{"formula": "ZrAg2", "sg": "I4/mmm", "case": "(100) surface, 3.5 Å film", "xc": "HSEsol", "remark": "doubtful: it includes the strain energy of another functional's geometry", "surface energy per unit area [J m⁻²]": 1.8}
{"formula": "ScAsSe", "sg": "Pnma", "case": "(001) slab, slab thickness = 18.1 Å", "xc": "HISS", "CBM depth below vacuum [eV]": 4.5}
{"formula": "Sr2PdGa3", "sg": "P-6m2", "case": "neutral Pd_i defect, 24-atom cell, μ_i = μ_i(pure element)", "xc": "PET-OMat-S (machine-learned potential)", "defect formation energy [eV]": 0.1}
{"formula": "BaZn2AlGe", "sg": "I4mm", "case": "(100) surface, 13.3 Å film", "xc": "OFR2", "density of states within about 0.2 eV of the Fermi energy [states/eV per atom]": 0.383}
{"formula": "OsRuP4", "sg": "P2/m", "xc": "HSEsol+SOC", "calculated E_gap [eV]": 1.2}
{"formula": "Sc5SeS5", "sg": "C2/m", "case": "(100) surface, 16.4 Å film", "xc": "r2SCAN+SOC", "calculated E_gap [eV]": 0.0}
{"formula": "NiB", "sg": "I41/amd", "measured": "NiB (Cmcm): volume 8.02 Å³/atom (diffraction)", "xc": "r2SCAN", "volume per atom [A^3/atom]": 8}
{"formula": "Mg6PtAg2", "sg": "P-3m1", "case": "(10-10) slab, slab thickness = 8.1 Å", "xc": "PBEsol", "remark": "doubtful: the cells may differ in a second way, such as a distortion that only some of them made, so their differences needn't come from the stated change", "E_vac − E_F [eV]": 3.8}
{"formula": "Sc3SnS2", "sg": "C2/m", "xc": "HSE12s", "calculated E_gap [eV]": 0.0}
{"formula": "ordered HgSe0.75S0.25", "sg": "Pm", "xc": "PET-OMat-S+D3(BJ) (machine-learned potential)", "formation energy [eV per atom]": -0.1}
{"formula": "TaMo3Se6Te2", "sg": "P-6m2", "case": "In_Mo defect (site 1 of 2), 1 in every 12 substituted", "xc": "r2SCAN+rVV10", "remark": "doubtful: the cells may differ in a second way, such as a distortion that only some of them made, so their differences needn't come from the stated change", "density of states within about 0.4 eV of the Fermi energy [states/eV per atom]": 0.406}
{"formula": "ordered Hf0.5Zr0.5Ta2", "sg": "F-43m", "case": "neutral Hf_Ta defect, 24-atom cell, μ_i = μ_i(pure element)", "xc": "PBEsol", "defect formation energy [eV]": 0.6}
{"formula": "Sc2Ni2Si", "sg": "C2/c", "xc": "r2SCAN", "closest atom–atom distance [Å]": 2.341}
{"formula": "Ga2Al4N3As3", "sg": "P3m1", "case": "neutral v_N defect (next to 4 Al), cell size N_atoms = 36", "xc": "SCAN", "density of states within about 0.4 eV of the Fermi energy [states/eV per atom]": 0.148}
{"formula": "Sr2CoTcO6", "sg": "I4/m", "xc": "r2SCAN", "remark": "not the ground state", "volume per atom [A^3/atom]": 12}
{"formula": "WNi2", "case": "(110) film, about 11 Å thick ({111} on the underlying cubic axes)", "xc": "PBEsol+DMFT", "max. long-lived d moment (PM state) [μ_B]": 0.064, "highest instantaneous on-site magnetic moment of the d electrons [μ_B]": 1.055, "quasiparticle mass enhancement": 1.204}
{"formula": "Hf2NiAsP", "sg": "P63/mmc", "case": "(10-10) surface, 13.0 Å film", "xc": "r2SCAN", "calculated E_gap [eV]": 0.0}
{"formula": "PdNi2Sn", "sg": "P4/mmm", "case": "Ag_Pd defect, 1 in every 8 substituted", "xc": "PET-OMAD-S (machine-learned potential)", "substitution energy E_sub [eV]": 1.1}
{"formula": "La2C2N4O", "sg": "C2/c", "case": "Sr substituting for La, 1 in 8", "xc": "HSE06", "substitution energy E_sub [eV]": 3.8}
{"formula": "BaSrMg2Si2", "sg": "P4mm", "case": "neutral Sr_Mg defect, 24-atom cell, μ_i = μ_i(pure element)", "xc": "HSE06", "remark": "doubtful: it includes the strain energy of another functional's geometry", "defect formation energy [eV]": 1.1}
{"formula": "TiMoSiC3", "sg": "P3m1", "case": "neutral Mo_Ti defect (site 1 of 2), 48-atom cell, μ_i = μ_i(pure element)", "xc": "r2SCAN", "defect formation energy [eV]": 2.3}
{"formula": "PbZnTe2", "case": "neutral v_Pb defect in a sheet, cell size N_atoms = 36", "xc": "PBEsol", "total magnetization of the cell [μ_B]": 2, "max. atomic spin moment m_s [μ_B]": 0.311}
{"formula": "Zr6B2CS3", "sg": "C2/m", "xc": "PET-OMat-S (machine-learned potential)", "VRH shear modulus G [GPa]": 86.60, "VRH Young's modulus [GPa]": 216.4, "Poisson's ratio from the Hill-averaged bulk and shear moduli": 0.249, "polycrystalline longitudinal sound velocity [km/s]": 6.689, "isotropic aggregate V_S [km/s]": 3.865, "elastic Debye temperature θ_D [K]": 505.2}
{"formula": "Ti3MoIr", "sg": "Cmcm", "case": "(001) slab, slab thickness = 6.6 Å", "xc": "r2SCAN", "E_vac − E_F [eV]": 4.5}
{"formula": "BaBiBO4 (barium bismuth oxyborate)", "sg": "C2/m", "xc": "MACE-MPA-0 (machine-learned potential)", "volume per atom [A^3/atom]": 16}
{"formula": "Sc5Bi4Se", "sg": "I4/mmm", "case": "(110) slab, slab thickness = 11.7 Å", "xc": "r2SCAN+SOC", "E_vac − E_F [eV]": 3.9}
{"formula": "BaSc4Al5", "sg": "P4/mmm", "xc": "PET-MAD-S 1.6 (machine-learned potential)", "VRH shear modulus G [GPa]": 36.30, "VRH Young's modulus [GPa]": 90.57, "C11 [GPa]": 72.72, "C12 [GPa]": 50.29, "C13 [GPa]": 50.95, "C33 [GPa]": 92.22}
{"formula": "NbPd2", "sg": "I4/mmm", "xc": "r2SCAN", "formation energy [eV per atom]": -0.4}
{"formula": "Lu2Au2Sn", "sg": "P42/mnm", "case": "(100) slab, slab thickness = 11.6 Å", "xc": "r2SCAN", "⟨d_NN⟩ [Å]": 2.898, "z_max − z_min of the slab's atomic positions [Å]": 10.09, "closest atom–atom distance [Å]": 2.805}
{"formula": "Al4TiO8", "sg": "C2/m", "case": "Zn_Al defect (4-fold site), 1 in every 12 substituted", "xc": "r2SCAN", "unit-cell edge length a [Å]": 11.80, "length of lattice vector b [Å]": 2.943, "cell length c [Å]": 9.295, "average distance from the dopant site to its 4 nearest neighbors [Å]": 1.911, "relative change in volume per atom [%]": 1.312}
{"formula": "Sc6Au5Ga", "sg": "Cmmm", "case": "(010) slab, slab thickness = 21.4 Å", "xc": "vdW-DF3-opt1", "remark": "doubtful", "density of states within about 0.2 eV of the Fermi energy [states/eV per atom]": 0.758}
{"formula": "Ga4AlAs4Sb", "sg": "R3m", "case": "neutral Al_Ga defect (site 4 of 4), cell size N_atoms = 30", "xc": "r2SCAN", "calculated HOMO-LUMO gap [eV]": 0.185}